At the r2SCAN+rVV10 level, rhombohedral Rb₂Ag₃PaBr₁₂ in R3̄m shows a volume of 40.3 Å³/atom.

At the r2SCAN+rVV10 level, orthorhombic C₅H₉NO₂ in P2₁2₁2₁ shows a volume of 8.1 Å³/atom. In the lab, C5H9NO2 (P212121) shows a volume of 7.97 Å³/atom (diffraction).

According to DFT (r2SCAN), hexagonal Hf₄C₂SeS in P6̄m2 has a volume of 15.3 Å³/atom.

At the r2SCAN+rVV10 level, monoclinic KNaZnS₂ in C2/c shows a volume of 24.0 Å³/atom.